Computed values

AuCuBa2 (P63/mmc), +1.5% uniaxial deformation along [1-100] | CHGNet 0.3.0 (machine-learned potential) | V/N: 38.6 Å³/atom
AuAgBaF6 (C2), shear strain of +2.25% between the [001] and [010] directions | HSE06 (remark: doubtful: the k-points may have missed a band edge, or a crossing of bands) | calculated band gap: 2.66 eV
GaAlSb2 (R3m) | PBEsol | V/N: 29.3 Å³/atom
Al4TeSeS2 (R3m) | HSE06+D3(BJ) | calculated band gap: 1.00 eV
Ag2Sc2S3Se (C2) | TPSSh | calculated band gap: 2.44 eV
MoRh (P-6m2) | r2SCAN | V/N: 14.5 Å³/atom
Si2GeC (P-4m2) | r2SCAN | calculated band gap: 0.00 eV
Cu8SF6 (R-3) | PET-MAD-S 1.6 (machine-learned potential) | c44: 32.20 GPa | ν (Hill average): 0.375 | polycrystalline P-wave velocity: 3.967 km/s | vt (polycrystal): 1.772 km/s | elastic Debye temperature θD: 254.1 K
PdAgO2 (R-3m) | PBEsol | V/N: 13.2 Å³/atom
Co4IrMn (F-43m) | HSE06 | net magnetization: 2.13 μ_B/atom
PdTeSe4 (P2/m) | PET-OMAD-S (machine-learned potential) | elastic Debye temperature θD: 183.2 K
SnAlLiS4 (I-4) | HSE06 (remark: without LO-TO splitting) | highest optical phonon frequency at Γ: 451 cm-1
ZnCdMg2Te4 (P-4m2) | PET-OMAD-S (machine-learned potential) | GH: 13.99 GPa | Hill Young's modulus EH: 37.47 GPa | c11: 61.40 GPa | c12: 21.20 GPa | c13: 32.96 GPa | c33: 51.64 GPa
B20 MnSi (P213), +2.25% (001) biaxial strain | optB86b-vdW | net magnetization: 0.49 μ_B/atom; vs lab value: unstrained MnSi (cubic B20, P213): saturation moment per atom = 0.2 μB (single crystal, SQUID magnetometry)
Mo2Ti3 (I4/mmm) | PET-OMAD-S (machine-learned potential) | GH: 8.86 GPa | Hill Young's modulus EH: 26.03 GPa | c11: 191.2 GPa | c12: 114.9 GPa | c13: 116.6 GPa | c33: 166.1 GPa
Zn2NaRbP2 (P4mm) | PBEsol (remark: without LO-TO splitting) | highest optical phonon frequency at Γ: 295 cm-1